Computed values

| formula | symmetry | case | lab value | functional | remark | result |
|---|---|---|---|---|---|---|
| SnPbSi$_2$O$_8$ | Pm | - | - | rSCAN | - | hole effective mass m$_h$* harmonically averaged over directions 2.090 mₑ |
| ordered TiSi$_{0.5}$Ge$_{0.5}$ | P$\bar{6}$m2 | - | - | PBEsol | - | atomic volume 17 Å^3/atom |
| ordered Mg$_{0.5}$Zn$_{0.5}$O | P3m1 | (11$\bar{2}$0) facet, 6.6 Å thick | Mg0.5Zn0.5O (alloy, P63mc): band gap 4.5 eV (film) | PBEsol | - | computed VBM–CBM gap 2.1 eV |
| HfSnS$_2$Se$_2$ | P2/m | ultrathin sheet, 1L nanosheet | - | PBE+D3(BJ) | - | energy of cleavage 0.4 J/m2 |
| tin(IV) selenide (SnSe$_2$) | Fd$\bar{3}$m | (001) facet, 11.1 Å thick | - | revPBE | - | ionization potential (IP) 5.6 eV |
| SnSi3H | - | sheet, with Cl for the outermost H | - | r2SCAN | - | ionization potential (IP) 6.0 eV |
| WCrAl$_{10}$ intermetallic | P312 | substitutional Ge on the Al site (site 2 of 5), 1 out of 30 | - | rev-vdW-DF2 | - | DOS within ~0.4 eV of E$_F$ 0.263 states/eV per atom |
| MgZnCd$_3$In$_3$ intermetallic | P1 | - | - | r2SCAN | - | DOS within ~0.4 eV of E$_F$ 0.335 states/eV per atom |
| Au$_3$Bi intermetallic | Pmmn | (100) facet, 9.3 Å thick | - | MS2 | doubtful: it includes the strain energy of another functional's geometry | E$_{surf}$ 0.9 J/m2 |
| Ga2AsBi | P3m1 | (11-20) surface, 6.5 Å film | - | LDA | - | ionization potential (IP) 4.7 eV |
| tantalum titanium carbide (TaTi$_4$C$_5$) | R$\bar{3}$m | substitutional N on the C site (site 2 of 3), doped with 20% nitrogen | - | r2SCAN+rVV10 | - | DOS within ~0.4 eV of E$_F$ 0.267 states/eV per atom |
| SnSi2O6 | C222 | - | - | r2SCAN | - | computed VBM–CBM gap 4.0 eV |
| marcasite-type ruthenium ditelluride | - | (100) facet, 10.7 Å thick | - | PBEsol | - | WF 4.6 eV |
| ordered In$_{0.5}$Al$_{0.5}$SnO$_3$ | R3 | neutral In monovacancy, 40-atom simulation cell, with respect to the elemental phases | - | PBEsol | - | defect formation enthalpy ΔH$_f$ 0.5 eV |
| In8PSb7 | P1 | neutral P interstitial, 32-atom cell, from the pure elements | - | PBE | doubtful: it includes the strain energy of another functional's geometry | defect formation enthalpy ΔH$_f$ 2.2 eV |
| CdFe3O4 | Fmmm | - | - | PBE | not the ground state | DOS within ~0.4 eV of E$_F$ 0.812 states/eV per atom; spin polarisation near the Fermi level -64.71 %; maximum local spin moment 3.001 μ_B; energy of mixing ΔE$_{mix}$ (reference states: FeO and CdO, both in space group P42/mmc) 0.612 meV/atom |